| crystal | symmetry | case | theory | remark | result | experimental value |
|---|---|---|---|---|---|---|
| rock-salt calcium selenide (001) surface | Fm-3m | 5.9 Å film | GGA-PBE | - | calculated band gap Eg 2.46 eV | bulk CaSe (NaCl type, Fm-3m): band gap = 3.85 eV (single crystal, 2 K, indirect, X conduction band to Γ valence band) |
| lead oxalate | P-1 | freestanding sheet, 2 layers | GGA-PBE | - | electron affinity χ 2.78 eV | - |
| ZrSnGeSi3N8 | R3m | neutral Va_N (next to 1 Ge, 2 Si and 1 Zr), 28-atom cell | GGA-PBEsol | - | calculated widest DOS gap near the Fermi level EF 1.024 eV; calculated occupied-unoccupied gap 0.077 eV | - |
| Cs2PdHgI6 | I4/mmm | - | HSE06@PBE | - | calculated band gap Eg 1.59 eV | - |
| ordered Zr0.5Ti0.5O2 (010) surface | P2/c | 11.0 Å film | vdW-DF-cx | - | ionisation energy 5.87 eV | - |
| NbNi3 | Pmmn | (100) surface, 4.2 Å film | GGA-PBEsol | - | calculated band gap Eg 0.00 eV | - |
| CdHgZnSe3 (11-20) surface | P3m1 | 4.2 Å film | PW91 | doubtful: it includes the strain energy of another functional's geometry | specific surface energy 0.15 J/m² | - |
| TiIrO4 (100) surface | Cmmm | 12.8 Å film | GGA-PBE | doubtful: it includes the strain energy of another functional's geometry | specific surface energy 1.25 J/m² | - |
| Li2BaMgP2O8 | P-3 | As substituting for P, 1 in 6 | MS2 | - | calculated widest DOS gap near the Fermi level EF 5.353 eV; calculated occupied-unoccupied gap 5.353 eV | - |
| Al | Fm-3m | (311) surface, 3.6 Å film | r2SCAN+D3(BJ) | doubtful: it includes the strain energy of another functional's geometry | specific surface energy 1.37 J/m² | Al (fcc, Fm-3m): mean surface energy = 1.1 J/m² |
| Mg3ZnSi4N8 | P1 | - | r2SCAN+D3(BJ)-ATM | - | calculated widest DOS gap near the Fermi level EF 4.305 eV; calculated occupied-unoccupied gap 4.305 eV | - |
| GeSiO4 | Pmn21 | (100) surface, 7.0 Å film | LDA | doubtful: it includes the strain energy of another functional's geometry | specific surface energy 2.92 J/m² | - |
| SrAl2Si2 | P-3m1 | neutral Al_i, 30-atom cell | r²SCAN | doubtful | average DOS within approximately ±0.4 eV of the Fermi level 0.171 states/eV per atom | - |
| lithium antimonide (11-20) surface | P63/mmc | 9.1 Å film | HSE06@PBE | - | ionisation energy 4.31 eV | Li3Sb (α, Na3As type, P63/mmc): ionisation energy = 3.9 eV (photoemissive threshold) |
| zinc-blende boron arsenide (110) surface | - | 21.9 Å film | PBE+D3(BJ) | - | electron affinity χ 4.70 eV | - |
| MoRu3Cu2 | P-6m2 | Au substituting for Ru (next to 3 Cu, 3 Mo and 6 Ru), 16.7% Au | GGA-PBEsol | - | average DOS within approximately ±0.4 eV of the Fermi level 0.967 states/eV per atom | - |
| PtSn4 | Ccce | - | LAK | doubtful | average DOS within approximately ±0.4 eV of the Fermi level 0.318 states/eV per atom | - |
| BiSi2NbO8 (100) surface | I-4m2 | 3.4 Å film | GGA-PBE | - | specific surface energy 0.59 J/m² | - |
| rock-salt yttrium mononitride (001) surface | - | 9.8 Å film | GGA-PBEsol | - | calculated Eg^dir 0.202 eV | bulk YN (Fm-3m): smallest direct gap = 1.45 eV (powder, optical absorption edge) |
| CdHg2ZnTe4 | I-4 | Ga_Cd, 1 in 4 | GGA-PBEsol | - | substitution energy 0.72 eV | - |
| C40 TaSi2 | P6222 | (0001) surface, 10.9 Å film | GGA-PBE | doubtful: it includes the strain energy of another functional's geometry | specific surface energy 2.38 J/m² | - |
| Sc2In4AlGaN8 | Amm2 | - | PET-OMat-S (machine-learned potential) | doubtful: the cell and its end members may not have kept one structure | mixing enthalpy with respect to Cmmm ScIn2GaN4 and Cmmm ScIn2AlN4 -3.304 meV per atom | - |
| Si7C6Ge | Imm2 | In substituting for Si (site 3 of 4), 14.3% In | GGA-PBE | - | a 3.146 angstrom; cell length b 23.34 angstrom; unit cell dimension c 4.741 angstrom; average distance from the dopant site to its 4 nearest neighbors 2.242 angstrom; relative change in volume per atom 7.409 % | - |
| NbMoSe4 | P-6m2 | W_Mo, 1 in 4 | GGA-PBE | - | average DOS within approximately ±0.4 eV of the Fermi level 0.403 states/eV per atom | - |
| Ni4As3Se5 | R3 | neutral As_Ni (next to 3 As and 3 Se), 24-atom cell, from the pure elements | GGA-PBEsol | - | formation energy 1.71 eV | - |
| GaTeCl | Pnnm | freestanding sheet, 2 layers | LDA | doubtful | CBM effective mass 0.24 m_e | - |
| Mn2SbBi (11-20) surface | P-6m2 | 6.3 Å film | PW91 | - | average DOS within approximately ±0.2 eV of the Fermi level 0.492 states/eV per atom; spin polarization around the Fermi energy -5.71 %; largest on-site spin moment 3.658 μB | - |
| ordered Si1.5Ge0.5C (010) surface | Cc | 15.1 Å film | HSEsol | - | calculated Eg^dir 1.018 eV | - |
| stibnite Sb2S3 | Pnma | sheet, 2 layers | HSE06@PBE | - | calculated Eg^dir 2.113 eV | bulk Sb2S3 (Pnma): smallest direct gap = 1.72 eV (single crystal, optical absorption) |
| titanium monosilicide | Cmmm | - | PET-OMAD-S (machine-learned potential) | - | volume per atom 14.1 Å3/atom | - |
| tungsten (110) surface | Im-3m | 6.7 Å film | LDA | - | calculated band gap Eg 0.00 eV | bulk W (Im-3m): band gap = 0 eV (a metal, no gap) |
| dicobalt silicide (100) surface | Pnma | 7.3 Å film | PET-OMat-S (machine-learned potential) | - | specific surface energy 2.33 J/m² | - |